Simulation summary

## hexagonal CuLaSi (P63/mmc)
PET-MAD-S 1.6 (machine-learned potential) results
volume: 21 Å3/atom
experiment: volume = 21.41 Å³/atom (diffraction)

## tetragonal CSiGe2 (P-4m2)
DFT (PBEsol) results
remark: without LO-TO splitting
highest phonon wavenumber at q = 0 (without LO–TO splitting): 570 cm⁻¹

## cubic InP (F-43m), external pressure of 6 GPa
DFT (PBEsol) results
CBM effective mass: 0.07 m_0
experiment: InP (cubic, F-43m) at ambient pressure: electron mass = 0.08 m_e

## tetragonal ordered Sc0.5Al0.5N (P-4m2)
PET-OMat-S (machine-learned potential) results
volume: 13 Å3/atom

## rhombohedral ordered Li2Se0.5S0.5 (R-3m), periodic 1/1 multilayer
DFT (r2SCAN) results
volume: 17 Å3/atom

## antifluorite Mg2Ge (Fm-3m)
DFT (PBEsol) results
cell parameter a: 6.363 Å
calculated density: 3.127 g/cc
average distance from each atom to its closest neighbor: 2.755 Å
shortest center-to-vertex distance in the Mg coordination polyhedron: 2.755 Å
longest Mg bond length in the first coordination shell: 2.755 Å
experiment: a = 6.384 Å (antifluorite), density = 3.09 g/cm³ (298 K)

## trigonal Ga2BP3 (P3m1)
PET-MAD-S 1.6 (machine-learned potential) results
stiffness matrix element C44: 62.64 GPa
ν_VRH: 0.224
theoretical Vickers hardness (Hv, empirical model): 10.22 GPa
longitudinal wave velocity of the polycrystalline aggregate: 6.982 km/s
polycrystalline shear wave velocity: 4.162 km/s
ΘD (elastic): 531.0 K

## TiV2CN2 (P-6m2), on the lattice of TiW2CN2
hybrid DFT (HSE06) results
magnetic moment: 0.4 Bohr magnetons per atom

## CrB-type CaSi (Cmcm)
optB86b-vdW results
volume: 23 Å3/atom
experiment: volume = 24.22 Å³/atom (diffraction)

## tetragonal VLuO4 (I41/amd), same cell size and shape as LuPO4
DFT (PBEsol) results
average distance from each atom to its closest neighbor: 1.755 Å
mean bond length between the V site and its 4 nearest neighbours: 1.678 Å

## 3R-ScCuO2
DFT (PBE) results
volume: 13 Å3/atom
experiment: volume = 12.75 Å³/atom (diffraction)

## Al4PAsSb2 (I-42m)
DFT (PBEsol) results
calculated density: 3.756 g/cc
average distance from each atom to its closest neighbor: 2.481 Å
cell parameter a: 5.865 Å
c: 11.76 Å
mean bond length between the Al site and its 4 nearest neighbours: 2.544 Å

## tetragonal Zr4CN3 (P4/mmm)
DFT (PBEsol) results
ρph(300 K) in the ab plane: 14.53 micro-ohm cm
phonon-induced electrical resistivity in the c direction at 300 K: 14.72 micro-ohm cm
electron-phonon coupling strength λ: 0.612
electron mean free path at 300 K: 6.279 nm

## zinc-blende ZnS
DFT (PBEsol) results
remark: doubtful
orientation-averaged phonon thermal conductivity at 300 K: 40.63 W/m-K
orientation-averaged phonon thermal conductivity at 300 K for isotopically pure material: 47.37 W/m-K
experiment: thermal conductivity = 27 W/(m K) (m-ZnS grade)

## wurtzite InN
DFT (PBEsol) results
volume: 15 Å3/atom
experiment: volume = 15.39 Å³/atom (diffraction)

## trigonal ScIn2N3 (P-3m1), same cell size and shape as In2AlN3
DFT-LDA results
computed energy band gap: 1.5 eV

## rhombohedral SnAu5 (R32)
DFT (r2SCAN) results
average DOS within approximately ±0.2 eV of the Fermi level: 0.256 states/eV per atom
Drude plasma energy ħω_p averaged over directions: 6.676 eV
basal-plane Drude plasma energy ħω_p: 6.926 eV
intraband plasma energy for polarisation parallel to the c axis: 6.144 eV
direction-averaged ρλ: 12.05 10⁻¹⁶ Ω m²
resistivity–mean free path product in the basal plane: 11.01 10⁻¹⁶ Ω m²

## B1 SrSe, biaxially strained by -2.4% in the (001) plane
PET-OMat-S (machine-learned potential) results
volume: 30 Å3/atom
experiment: unstrained SrSe (Fm-3m): volume = 30.23 Å³/atom (diffraction)

## orthorhombic Ag2Mo (Immm), same cell size and shape as MoPt2
DFT (PBEsol) results
magnetic moment: 0.2 Bohr magnetons per atom

## shandite Rh3Sn2S2 (R-3m)
PW91 results
formation energy per atom: -0.5 eV per atom

## antiperovskite CdNi3N
PET-OMat-S (machine-learned potential) results
bulk modulus: 183 GPa

## cubic SnPdMgLi (F-43m)
DFT-LDA results
average DOS within approximately ±0.2 eV of the Fermi level: 0.260 states/eV per atom
mean magnitude of the group velocity on the Fermi surface: 9.875 10⁵ m/s

## cubic Pb3La (Pm-3m), external pressure of 2 GPa
DFT (PBEsol) results
remark: doubtful
mean magnitude of the group velocity on the Fermi surface: 5.360 10⁵ m/s

## GaAlBAs3 (P3m1), +2% biaxial strain in the (11-20) plane
HSE03 results
computed smallest direct gap: 0.583 eV

## LiNbO2 (P63/mmc), -0.75% biaxial strain in the (0001) plane
DFT (PBEsol) results
cell parameter a: 2.870 Å
c: 10.42 Å
calculated density: 5.894 g/cc
average distance from each atom to its closest neighbor: 2.101 Å
shortest center-to-vertex distance in the Nb coordination polyhedron: 2.120 Å
longest Nb bond length in the first coordination shell: 2.120 Å
experiment: unstrained LiNbO2 (hexagonal, P63/mmc): a = 2.906, c = 10.447 Å (X-ray powder diffraction)

## tetragonal HfSiSe (P4/nmm)
PET-OMAD-S (machine-learned potential) results
volume: 18 Å3/atom
experiment: volume = 18.27 Å³/atom (diffraction)

## tetragonal SnTiS4 (I-4)
DFT (PBE) results
CBM effective mass: 0.67 m_0

## rhombohedral Al2W3Nb3 (R32)
DFT (PBEsol) results
average DOS within approximately ±0.2 eV of the Fermi level: 0.926 states/eV per atom
GH: 99.08 GPa
Young's modulus (Voigt–Reuss–Hill average): 257.6 GPa
stiffness matrix element C11: 341.6 GPa
stiffness matrix element C12: 137.9 GPa
stiffness matrix element C13: 164.4 GPa

## cubic Ga2Au (Fm-3m), uniaxially strained by -1.5% along [001]
DFT (r2SCAN) results
volume: 19 Å3/atom
experiment: unstrained Ga2Au (Fm-3m): volume = 18.57 Å³/atom (diffraction)

## Sr (Fm-3m)
DFT (PBEsol) results
cell parameter a: 5.918 Å
calculated density: 2.808 g/cc
average distance from each atom to its closest neighbor: 4.185 Å
Sr–neighbour distance averaged over the 12 closest atoms: 4.185 Å
experiment: a = 6.085 Å (α, fcc), density = 2.6 g/cm³ (α (fcc))

## BeZnS2 (P-4m2)
PET-OMat-S (machine-learned potential) results
volume: 17 Å3/atom

## tetragonal ordered W0.875Mo0.125 (P-4m2)
DFT (PBEsol) results
volume: 16 Å3/atom